{"compound": "AgPd7O12", "space_group": "P2/m", "method": "DFT (r2SCAN)", "ΔH_f [eV per atom]": -0.5}
{"compound": "IrSnI5", "space_group": "P-1", "system": "no spin", "method": "DFT (r2SCAN)", "ΔH_f [eV per atom]": -0.3}
{"compound": "GaAu2Pt4Ni26Ge30B", "space_group": "Pm", "method": "DFT (r2SCAN)", "ΔH_f [eV per atom]": -0.2}
{"compound": "InCsB2N2", "space_group": "P-6m2", "method": "r2SCAN+rVV10", "ΔH_f [eV per atom]": -1.0}
{"compound": "Ga6Hg3Pd2Rh4Ru", "space_group": "Pmmm", "method": "DFT (r2SCAN)", "ΔH_f [eV per atom]": -0.5}
{"compound": "Al2ZnCuGeAs3Se2", "space_group": "C222", "method": "DFT (r2SCAN)", "ΔH_f [eV per atom]": -0.5}
{"compound": "Al2LiNaTe4", "space_group": "I-4", "method": "DFT (r2SCAN)", "ΔH_f [eV per atom]": -0.8}
{"compound": "PbKOF", "space_group": "F-43m", "method": "vdW-DF-cx", "ΔH_f [eV per atom]": -1.9}
{"compound": "Ti2BC", "space_group": "Pmmm", "system": "no spin", "method": "DFT (r2SCAN)", "ΔH_f [eV per atom]": -0.9}
{"compound": "BiHf2", "space_group": "I4/mmm", "method": "r2SCAN+rVV10", "ΔH_f [eV per atom]": -0.2}
{"compound": "Al7Cu9Te16", "space_group": "P-4", "method": "DFT (r2SCAN)", "ΔH_f [eV per atom]": -0.4}
{"compound": "Au6Cu2HfPa3", "space_group": "P6/mmm", "method": "DFT (r2SCAN)", "ΔH_f [eV per atom]": -0.4}
{"compound": "V3Sr5O13", "space_group": "P-6", "method": "r2SCAN+rVV10", "ΔH_f [eV per atom]": -3.1}
{"compound": "Ga5Hg4KSe6S6", "space_group": "P1", "method": "DFT (r2SCAN)", "ΔH_f [eV per atom]": -0.6}
{"compound": "In4Se5S", "space_group": "I-4m2", "method": "r2SCAN+rVV10", "ΔH_f [eV per atom]": -0.7}
{"compound": "Ga27AsN26", "space_group": "F-43m", "method": "DFT (r2SCAN)", "ΔH_f [eV per atom]": -0.6}
{"compound": "ZrPdTe", "space_group": "P4/nmm", "method": "DFT-PBEsol", "ΔH_f [eV per atom]": -0.8}
{"compound": "Cd(OH)Cl", "space_group": "R-3m", "expt.": "Cd(OH)Cl (P63mc): formation enthalpy = -498 kJ/mol (powder, 298 K, observed value from the National Bureau of Standards thermochemical tables)", "method": "HSE06+D3", "ΔH_f [eV per atom]": -1.1}
{"compound": "W2TiSc", "space_group": "Fm-3m", "method": "DFT (r2SCAN)", "ΔH_f [eV per atom]": 0.4}
{"compound": "Ni5TaPoSe", "space_group": "Cmmm", "method": "r2SCAN+rVV10", "ΔH_f [eV per atom]": -0.3}
{"compound": "Be4CuO5", "space_group": "P42/mmc", "method": "r2SCAN+U", "ΔH_f [eV per atom]": -2.6}
{"compound": "Cu2TlSe2", "space_group": "I4/mmm", "expt.": "formation enthalpy = -118.6 kJ/mol (298 K, EMF of cells with a Cu+ solid electrolyte)", "method": "DFT (r2SCAN)", "ΔH_f [eV per atom]": -0.3}
{"compound": "Ga2Al4Sb3As3", "space_group": "P-4m2", "method": "r2SCAN+rVV10", "ΔH_f [eV per atom]": -0.4}
{"compound": "Lu8O11", "space_group": "Cc", "method": "DFT (r2SCAN)", "ΔH_f [eV per atom]": -3.7}